Computed values

1. Sc2PbTiO6 [R3, no. 146]: DFT-HSE06 (remark: without LO-TO splitting) highest-frequency Γ mode without LO–TO splitting 690 1/cm
2. FrInTe2 [P63/mmc, no. 194]: DFT-PBEsol (remark: without LO-TO splitting) highest-frequency Γ mode without LO–TO splitting 157 1/cm
3. spinel CdIn2O4 [Fd-3m], -1.2% biaxial strain in the (111) plane: MACE-MPA-0 (machine-learned potential) (remark: without LO-TO splitting) highest-frequency Γ mode without LO–TO splitting 583 1/cm
4. SnB2TiS6 [R-3], -0.5% biaxial strain in the (0001) plane: DFT (LDA) (remark: without LO-TO splitting) highest-frequency Γ mode without LO–TO splitting 838 1/cm
5. AlNb4 [I4/m, no. 87]: DFT-r2SCAN (remark: without LO-TO splitting) highest-frequency Γ mode without LO–TO splitting 278 1/cm
6. Zn5S2Te3 [I-4m2, no. 119]: DFT-r2SCAN (remark: without LO-TO splitting) highest-frequency Γ mode without LO–TO splitting 285 1/cm
7. Au3Cd2 [I4/mmm, no. 139]: PET-OMAD-S (machine-learned potential) (remark: doubtful: it relaxed to a cell whose proportions differ from the given one's by over 8%; without LO-TO splitting) highest-frequency Γ mode without LO–TO splitting 140 1/cm
8. LaPdMnGe2 [I-4m2, no. 119], (110) biaxial strain, ε = -1%: DFT-r2SCAN (remark: without LO-TO splitting) highest-frequency Γ mode without LO–TO splitting 229 1/cm
9. Ba2LaFeO6 [Fm-3m, no. 225]: DFT-PBEsol (remark: not the ground state; without LO-TO splitting) highest-frequency Γ mode without LO–TO splitting 717 1/cm
10. ZrP2O6F2 [P-3m1, no. 164], (0001) biaxial strain, ε = +3%: rVV10 (remark: without LO-TO splitting) highest-frequency Γ mode without LO–TO splitting 1056 1/cm
11. ScGa2AlN4 [Cmmm, no. 65]: DFT-r2SCAN (remark: without LO-TO splitting) highest-frequency Γ mode without LO–TO splitting 707 1/cm
12. BaMgSn2Te4 [P2/m, no. 10]: PET-OMAD-S (machine-learned potential) (remark: without LO-TO splitting) highest-frequency Γ mode without LO–TO splitting 150 1/cm
13. La3Ga2 [I4/mmm, no. 139], (001) biaxial strain, ε = +1.5%: HSEsol (remark: without LO-TO splitting) highest-frequency Γ mode without LO–TO splitting 126 1/cm
14. InGeTe2 [R-3m, no. 166], (0001) biaxial strain, ε = -1.5%: DFT-PBEsol (remark: without LO-TO splitting) highest-frequency Γ mode without LO–TO splitting 150 1/cm
15. CaO [P63/mmc, no. 194]: DFT-r2SCAN (remark: without LO-TO splitting) highest-frequency Γ mode without LO–TO splitting 387 1/cm; vs lab value: CaO (Fm-3m): highest zone-centre phonon 295 cm⁻¹ (infrared dielectric response)
16. In3AlN3As [Cm, no. 8]: MACE-MPA-0 (machine-learned potential) (remark: without LO-TO splitting) highest-frequency Γ mode without LO–TO splitting 591 1/cm
17. Li2BeSiTe4 [I-4, no. 82]: DFT-r2SCAN (remark: without LO-TO splitting) highest-frequency Γ mode without LO–TO splitting 435 1/cm
18. BiO2 [C2/c, no. 15], [100] axis strained uniaxially by -2.4%: PET-OMat-S (machine-learned potential) (remark: without LO-TO splitting) highest-frequency Γ mode without LO–TO splitting 642 1/cm
19. MnSnN2 [I-42d, no. 122], using the ZnSnN2 cell parameters: DFT-PBEsol (remark: without LO-TO splitting) highest-frequency Γ mode without LO–TO splitting 600 1/cm
20. Bi2O2Se [I4/mmm, no. 139], (100) biaxial strain, ε = +1%: DFT (LDA) (remark: without LO-TO splitting) highest-frequency Γ mode without LO–TO splitting 442 1/cm
21. Ba2SrIn [P4/mmm, no. 123]: PET-OMat-S (machine-learned potential) (remark: without LO-TO splitting) highest-frequency Γ mode without LO–TO splitting 89 1/cm
22. Ba3Ga2O6 [I4/mmm]: SevenNet-0 (machine-learned potential) (remark: without LO-TO splitting) highest-frequency Γ mode without LO–TO splitting 552 1/cm
23. ScZn3AlO6 [R3m, no. 160]: rigid-ion Morse (force field) (remark: without LO-TO splitting) highest-frequency Γ mode without LO–TO splitting 788 1/cm
24. wurtzite BP [P63mc, no. 186], (11-20) biaxial strain, ε = +0.75%: GFN1-xTB (tight binding) (remark: without LO-TO splitting) highest-frequency Γ mode without LO–TO splitting 783 1/cm; vs lab value: unstrained BP (zinc blende, F-43m): highest zone-centre phonon 794 cm⁻¹ (300 K, Raman scattering)